We ran PBEsol on Y2Sc2AlGaN6 (C2) and found that its hole effective mass (harmonic mean over directions) is 0.436 m_e.

We ran PBE on the (11-20) surface of Sc4InGa (P-6m2) (9.9 Å film) and found that its surface energy γ is 1.13 J/m2.

We ran MACE-MPA-0 (machine-learned potential) on Sc2AlIn3N6 (P1) and found that its ΔE$_{f}$ is -0.76 eV per atom.

When the (111) surface of L12 LaPd3 (Pm-3m) (4.8 Å film) is calculated with optB88-vdW, the work function Φ is 3.55 eV.

Experiment gives undoped WSe2 (P63/mmc) a band gap of 1.21 eV (indirect, bulk). When Cl substituting for Se in 2H-WSe2 (P63/mmc) (1 in 16) is calculated with LDA, the calculated largest gap near E$_{F}$ is 0.258 eV and the calculated energy gap between occupied and unoccupied states is 0.000 eV.

When a neutral missing Fe atom in a sheet of FePS$_{3}$ (30-atom cell) is calculated with LDA, the work function Φ is 5.10 eV.

We ran r2SCAN+D3(BJ) on Bi$_{4}$Sb$_{2}$Te$_{9}$ (C2/m, monoclinic) and found that its cell length a is 22.65 Å, its length of lattice vector b is 4.346 Å, its lattice parameter c is 10.81 Å, its density ρ is 7.158 g/cc, its mean NN distance is 3.055 Å and its conventional unit cell angle β is 103.7 deg.

We ran r2SCAN on Ta$_{2}$NbSi$_{6}$ (001) (C222, orthorhombic) (13.2 Å film) and found that its work function Φ is 4.19 eV.

We ran PBE on Sb substituting for Si (site 2 of 4) in SnSi4C5 (R3m) (1 in 12) and found that its cell length a is 3.240 Å, its lattice parameter c is 39.66 Å, its avg. dopant–NN distance (4 neighbors) is 2.181 Å and its relative change in mean atomic volume is 3.221 %.

We ran PBE on ordered Mg$_{0.5}$Cd$_{0.5}$O (P4/mmm, tetragonal) and found that its density ρ is 5.825 g/cc, its mean NN distance is 2.290 Å, its mean Cd–neighbor distance (6 nearest neighbors) is 2.291 Å and its mean Mg–neighbor distance (6 nearest neighbors) is 2.291 Å.

We ran PBE on BaAu$_{2}$ (11-20) (P6/mmm, hexagonal) (12.0 Å film) (remark: doubtful) and found that its mean density of states in a window of roughly ±0.2 eV centred on E$_{F}$ is 0.269 states/eV per atom.

When GaAl2N3 (alloy, P63mc) is measured, the band gap is 4.87 eV (film, optical transmittance and reflectance). When GaAl$_{2}$N$_{3}$ (Cm, monoclinic) is calculated with HSE06, the calculated largest gap near E$_{F}$ is 4.477 eV and the calculated energy gap between occupied and unoccupied states is 4.477 eV.

We ran r2SCAN on a neutral Ge vacancy (4-fold site) in Ge4SnSiN8 (R3m) (28-atom cell, from the pure elements) (remark: doubtful: it includes the strain energy of another functional's geometry) and found that its formation energy is 7.94 eV.

When the (001) surface of TiGe2O6 (C2) (5.9 Å film) is calculated with HSE06, the calculated E$_{g}$ is 4.42 eV.

When ordered W$_{0.6}$Mo$_{0.4}$ (010) (Fmmm, orthorhombic) (6.7 Å film) is calculated with vdW-DF2, the mean density of states in a window of roughly ±0.2 eV centred on E$_{F}$ is 0.888 states/eV per atom.

We ran PET-OMat-S (machine-learned potential) on zinc-blende SiGe (F-43m) and found that its Voigt–Reuss–Hill shear modulus is 53.19 GPa, its Young's modulus E in the Hill approximation is 128.2 GPa, its second-order elastic constant C$_{11}$ is 125.0 GPa, its second-order elastic constant C$_{12}$ is 46.08 GPa, its second-order elastic constant C$_{44}$ is 64.97 GPa and its Poisson's ratio (Voigt–Reuss–Hill average) is 0.205.